First-principles data

| Formula | Space group | Method | Incompressibility [GPa] | lab value |
|---|---|---|---|---|
| ZrVSb | I4/mmm, No. 139 | DFT (PBEsol) | 138 | - |
| In4Al2PAs5 | P3m1, No. 156 | PET-MAD-S 1.6 (machine-learned potential) | 62 | - |
| LaRhSn3 | I4mm, No. 107 | DFT (PBEsol) | 85 | - |
| W5MoAl2 | P-4m2, No. 115 | DFT (PBEsol) | 263 | - |
| V2In | I4/mmm | PET-OMAD-S (machine-learned potential) | 137 | - |
| Sc4Au4Sn3Ge | P-43m, No. 215 | PET-OMat-S (machine-learned potential) | 90 | - |
| WIr3 | Pm-3m | PET-OMAD-S (machine-learned potential) | 343 | - |
| Li6S2Se | I4/mmm, No. 139 | DFT (PBEsol) | 40 | - |
| Ni3In | I4/mmm | DFT (PBEsol) | 179 | - |
| NbNi6Cd | P4/mmm, No. 123 | PET-OMat-S (machine-learned potential) | 174 | - |
| CdSnS3 | Pnma, No. 62 | DFT (PBEsol) | 71 | - |
| YAlC | Cmcm, No. 63 | HSE06 hybrid DFT | 108 | - |
| Ru7Ir | P-6m2 | PET-OMAD-S (machine-learned potential) | 333 | - |
| BaMoO4 | I41/amd, No. 141 | PET-OMAD-S (machine-learned potential) | 54 | BaMoO4 (scheelite, I41/a): bulk modulus = 56 GPa (high-pressure synchrotron powder X-ray diffraction) |
| Ta3NbW2Mo2 | I4mm | HSE06 hybrid DFT | 253 | - |
| RuPdNi2Si8 | P4/mmm | PET-OMat-S (machine-learned potential) | 147 | - |